Calculated properties

Crystal	Space group	System	Method	Mean atomic volume [Å^3/atom]	experiment
rhombohedral La2O3	R-3c	-	optB88-vdW	18	La2O3 (Ia-3): volume = 18.62 Å³/atom (diffraction)
tetragonal ZnPd5P	P4/mmm	-	DFT-HSE06	15	-
CsCl-type AlFe	-	-	BEEF-vdW	12	volume = 12.32 Å³/atom (diffraction)
Ta2WGe6	C222	-	DFT-HSE06	16	-
trigonal Au2Pd3Mg	P-3m1	-	EAM (force field)	17	-
orthorhombic Hf2PbSrO6	Imm2	-	DFT-r2SCAN	14	-
SnSi2	C2/m	-	DFT-r2SCAN	24	-
TaNiCu	P-6m2	-	DFT-HSE06	13	-
orthorhombic AlB2N3	Imm2	-1.5% [010] uniaxial strain	PET-OMAD-S (machine-learned potential)	7	-
trigonal Sn3Se4Te2	P-3m1	-	optB88-vdW	29	-
cubic Zr3Te	Pm-3n	-	SCAN+rVV10	22	-
NiCu5	P-6m2	-	DFT-PBEsol	11	-
orthorhombic Co2Fe3Zr	Imm2	-	r²SCAN-L	13	-
Ga2AlBSb4	P3m1	-	DFT-HSE06	26	-
cubic RuWTi2	Fm-3m	-	r²SCAN+rVV10	15	-
orthorhombic SiC	Imm2	biaxial ε∥ = -0.8%, (100) plane	DFT-r2SCAN	11	unstrained SiC (R3m): volume = 10.36 Å³/atom (diffraction)
BaMgO2	P3121	-	r²SCAN+D3(BJ)-ATM	17	-
rhombohedral P	R-3m	P = 2 GPa	rVV10	23	P (Cmce) at ambient pressure: volume = 19.03 Å³/atom (293 K, diffraction)
tetragonal Cr2V	I4/mmm	-	BLYP	12	-
orthorhombic SnPb4S3Se2	Imm2	-	DFT-r2SCAN	27	-
orthorhombic CoMn	Pmma	-	optB86b-vdW	10	-
NbMoSe2Te2	P3m1	-	optB88-vdW	24	-
orthorhombic ordered Mg0.75Zn0.25Te	Pmm2	-	DFT-HSE06	33	-
tetragonal ordered Sn0.125Si0.875	P-4m2	biaxial ε∥ = +2.4%, (001) plane	PET-MAD-S 1.6 (machine-learned potential)	22	-
cubic RhTiAs	F-43m	-	DFT (LDA)	16	RhTiAs (Pnma): volume = 14.88 Å³/atom (diffraction)
tetragonal LaCaS2F	P4/nmm	-	PET-MAD-S 1.6 (machine-learned potential)	23	-
Zn5S4Te	R3m	-	DFT-PBEsol	21	-
orthorhombic ordered In0.25Al0.75As	Pmm2	-	HISS	24	-
rhombohedral OsRbF6	R-3m	-	MACE-MPA-0 (machine-learned potential)	18	-
rhombohedral Al6CuPdBa2	R-3m	-	DFT-PBEsol	22	-
L12 ZrPt3	Pm-3m	+0.75% biaxial strain in the (001) plane	DFT-PBEsol	16	unstrained ZrPt3 (Pm-3m): volume = 15.88 Å³/atom (diffraction)
orthorhombic Cd2MgS2Se	Imm2	-	PET-MAD-S 1.6+D3(BJ) (machine-learned potential)	25	-